| formula | space group | functional | volume per atom [Å^3/atom] | measured |
|---|---|---|---|---|
| La6SiTe5 | C2/m | r²SCAN+rVV10 | 33 | - |
| K3Y2BiS6 | C2/m | r²SCAN+rVV10 | 26 | - |
| CaPb2IrO6 | P21/c | r2SCAN | 14 | - |
| Ti2FeIr9 | P4/mmm | r2SCAN | 14 | - |
| TiTa4Ir5 | P4/mmm | r2SCAN | 16 | - |
| Fe3Si | P63/mmc | r2SCAN | 11 | Fe3Si (Fm-3m): volume = 11.24 Å³/atom (diffraction) |
| CuAgZn3 | Pnma | r2SCAN | 14 | - |
| MnCuZnGa | F-43m | r2SCAN | 14 | - |
| Na2Hf2SnTe6 | C2/m | r²SCAN+rVV10 | 31 | - |
| HfTiAu6 | C2/m | r2SCAN | 18 | - |
| Ca3ZrNb2N6 | C2/m | r2SCAN | 12 | - |
| LiCa2PuO6 | P21/c | r²SCAN+U | 13 | - |
| Sr7Sb3N2 | I4/mmm | r²SCAN+rVV10 | 30 | - |
| Sc5P3 | P63/mcm | r2SCAN | 18 | - |
| ScTaCo4 | F-43m | r2SCAN | 13 | - |
| Li6MnFe(CO3)2(PO4)2 | Pm | r²SCAN+U | 10 | - |
| TiNb3Fe8 | R3m | r2SCAN | 14 | - |
| Mg3CdTe4 | P-43m | r²SCAN+rVV10 | 34 | - |
| CsCa(NO2)3 | R3 | r2SCAN | 15 | - |
| MgGa2GeO6 | C2/c | r2SCAN | 12 | - |
| RhPdGe2 | P21/m | r2SCAN | 16 | - |
| Sc3Mg13 | Amm2 | r2SCAN | 23 | - |
| CdH3SI3 | Pm | r²SCAN+rVV10 | 29 | - |
| Y2AsP | P4/mmm | r2SCAN | 24 | - |
| CdI2 (cadmium iodide) | R-3m | r²SCAN+rVV10 | 36 | CdI2 (P3m1): volume = 35.47 Å³/atom (diffraction) |
| La2Rh3IrGa4 | P-4m2 | r2SCAN | 19 | - |
| Li2Cu2F5 | P-1 | r²SCAN+U | 10 | - |
| YMgNi | P-62m | r2SCAN | 20 | - |
| NaAuGe | Imm2 | r2SCAN | 20 | volume = 20.09 Å³/atom (diffraction) |
| LaRhSiN | P4/nmm | r2SCAN | 16 | - |
| Pd3AgSb8 | R-3 | r2SCAN | 24 | - |
| hexagonal erbium manganite | P63cm | r²SCAN+U | 12 | volume = 12.32 Å³/atom (293 K, diffraction) |